## ordered GaP0.25As0.5Sb0.25 [I-4], under uniaxial strain of -3% in the [110] direction, other dimensions fixed
GFN1-xTB (tight binding) results
remark: without LO-TO splitting
highest phonon wavenumber at q = 0 (without LO–TO splitting): 316 cm-1

## Cs3SeO4H [P-43m]
mBEEF results
effective mass of electrons: 0.69 m₀

## Pd5Sn [C2]
mBEEF results
E_form: -0.38 eV atom⁻¹

## LiO2Cl [Cmcm]
r2SCAN+D4 results
effective mass of electrons: 2.01 m₀

## La2PtAgZn4 [Amm2]
DFT (PBEsol) results
E_form: -0.49 eV atom⁻¹

## RbCdClBr2 [P21/m], -1.5% biaxial strain parallel to (001)
DFT (PBEsol) results
lowest optical phonon frequency at Γ (imaginary shown as negative): 38.97 cm-1
one-third of the trace of the high-frequency dielectric tensor: 3.392
directionally averaged long-wavelength refractive index: 1.842

## SrBr2 [Fm-3m], on the lattice of BaBr2
HSE06+BSE results
n(589 nm) with excitonic effects: 1.958

## ZrTiCu [P4/nmm]
DFT (PBEsol) results
electronic density of states near the Fermi level (within about 0.2 eV): 0.675 states/eV per atom
shear modulus (VRH average): 45.99 GPa
modulus of elasticity (Hill average): 122.9 GPa
elastic tensor component C11: 181.6 GPa
elastic tensor component C12: 74.43 GPa
elastic tensor component C13: 112.6 GPa

## VTiSi [P4/nmm]
WC results
mean atomic volume: 14.0 Å³/atom

## CsCuCdSe2 [Cmme]
TPSS results
effective mass of electrons: 0.28 m₀

## HfSiO4 [P63mc]
DFT (PBEsol) results
remark: doubtful: two programs disagree under PBEsol
E_form: -3.12 eV atom⁻¹
experimental value: HfSiO4 (I41/amd): formation enthalpy -2050 kJ/mol (powder, 298 K, drop solution calorimetry)

## MnBeZn2O4 [I-42m], uniaxial strain ε = -2.4% along [110]
DFT (PBEsol) results
remark: without LO-TO splitting
highest phonon wavenumber at q = 0 (without LO–TO splitting): 672 cm-1

## ordered Mg0.4Cd0.4Hg0.2Te [R3m]
GW (G0W0@r2SCAN) results
theoretical E_gap: 1.41 eV

## KB3S5 [P1], uniaxial strain ε = +2.4% along [010]
HSE06 hybrid DFT results
theoretical E_gap: 3.65 eV

## SrTaPt [P4/nmm]
DFT (PBEsol) results
resistivity–mean free path product in the basal plane: 12.58 10⁻¹⁶ Ω m²
Poisson's ratio (Voigt–Reuss–Hill average): 0.316
speed of sound (longitudinal, polycrystalline): 3.409 km/s
transverse sound velocity vt of the polycrystalline aggregate: 1.767 km/s
Debye temperature from elastic wave velocities: 201.3 K

## SnPbSi2S6 [P312]
r2SCAN+rVV10 results
volumetric mass density: 3.989 g/cc
mean nearest-neighbour (NN) spacing: 2.270 Å
lattice parameter a: 6.399 Å
cell length c: 6.743 Å
average distance from the S site to its first coordination shell: 2.137 Å

## AuIn2 [Fm-3m]
OFR2 results
electronic density of states near the Fermi level (within about 0.4 eV): 0.332 states/eV per atom

## ordered Ba0.5Ca0.5AgP [P-3m1]
HSE06 hybrid DFT results
theoretical E_gap: 0.58 eV

## Ti3Sn [Pm-3m], -0.8% biaxial strain parallel to (001)
BEEF-vdW results
mean atomic volume: 18.0 Å³/atom

## ordered CaSe0.25Te0.75 [Cmmm], uniaxial strain ε = -1.5% along [010]
r2SCAN meta-GGA results
E(ε) − E(0): 2.094 meV atom⁻¹
axial stress under uniaxial loading (tensile positive): -1.491 GPa

## NaInO2 [R-3m]
PBEsol+U results
remark: doubtful
hole eff. mass (directional harmonic avg.): 1.520 m₀

## MgAg2SnS4 [P-42m], -3% biaxial strain parallel to (001)
HSE06 hybrid DFT results
lowest optical phonon frequency at Γ (imaginary shown as negative): 36.53 cm-1

## MgInGa4S8 [F-43m], uniaxial strain ε = -3% along [111]
LAK results
electronic density of states near the Fermi level (within about 0.4 eV): 0.177 states/eV per atom

## SrPd2SnP [I4mm]
r2SCAN-L results
electronic density of states near the Fermi level (within about 0.2 eV): 0.445 states/eV per atom